{"formula": "Sr₃CaSe₄", "sg": "Cmmm, #65", "case": "-1.6% biaxial strain in the (001) plane", "xc": "PET-OMAD-S+D3(BJ) (machine-learned potential)", "lowest zone-centre optic mode frequency (negative when imaginary) [cm^-1]": 61.47}
{"formula": "CoMnCTe", "sg": "Pmn2₁, #31", "xc": "r2SCAN", "remark": "doubtful: it includes the strain energy of another functional's geometry", "ΔHf [eV atom⁻¹]": 0.24}
{"formula": "Mn₆FeNi₇", "sg": "P4/mmm, #123", "case": "-4.5% biaxial strain in the (001) plane, other dimensions held", "xc": "PW91", "theoretical band gap [eV]": 0.00}
{"formula": "Ga₂AlP₃", "sg": "P6₃mc, #186", "xc": "r2SCAN", "remark": "doubtful: it includes the strain energy of another functional's geometry", "ΔHf [eV atom⁻¹]": -0.58}
{"formula": "cubic BAs", "case": "+1.12% shear strain between [001] and [110]", "xc": "GFN1-xTB (tight binding)", "strain energy [meV/atom]": 0.793, "τ_shear [GPa]": 1.725}
{"formula": "SnGe₂SiO₈", "sg": "Immm, #71", "xc": "r2SCAN", "atomic volume [Å³/atom]": 9.6}
{"formula": "marcasite-type RuSb2", "sg": "Pnnm", "xc": "AM05", "atomic volume [Å³/atom]": 20.9, "measured": "volume = 21.05 Å³/atom (diffraction)"}
{"formula": "InSnTe₂", "sg": "P4/mmm, #123", "case": "+1% biaxial strain in the (001) plane", "xc": "MACE-MPA-0 (machine-learned potential)", "remark": "without LO-TO splitting", "maximum zone-center phonon frequency (no LO-TO splitting) [cm^-1]": 82}
{"formula": "Sr₂ScReO₆", "sg": "Fm3̄m, #225", "xc": "PW91", "electronic DOS in a window of about ±0.2 eV centered on the Fermi energy [states/eV per atom]": 0.421}
{"formula": "GaAl2As3", "sg": "P3m1", "xc": "PBE", "theoretical band gap [eV]": 0.94}
{"formula": "WCu₅", "sg": "P6₃22, #182", "xc": "PBEsol", "theoretical band gap [eV]": 0.00}
{"formula": "HgZn₄S₅", "sg": "R3m, #160", "case": "+1% uniaxial strain along [1-100], other dimensions held", "xc": "MACE-MPA-0 (machine-learned potential)", "strain energy [meV/atom]": 0.696, "longitudinal stress in uniaxial tension (+) or compression (−) [GPa]": 1.030}
{"formula": "Sn₃Ge₅S₄Se₄", "case": "2D sheet, +2% biaxial strain in its plane", "xc": "GLLB-SC", "theoretical minimum direct band gap [eV]": 1.711}
{"formula": "pyrite-type SiP₂", "sg": "Pa3̄, #205", "xc": "LDA", "ΔHf [eV atom⁻¹]": -0.22}
{"formula": "InBN₂", "sg": "R3, #146", "case": "at 5 GPa", "xc": "PBE+D3(BJ)", "electronic DOS in a window of about ±0.4 eV centered on the Fermi energy [states/eV per atom]": 0.055}
{"formula": "In₃Al₃B₂N₈", "sg": "P3m1, #156", "xc": "MACE-MPA-0 (machine-learned potential)", "remark": "without LO-TO splitting", "maximum zone-center phonon frequency (no LO-TO splitting) [cm^-1]": 1051}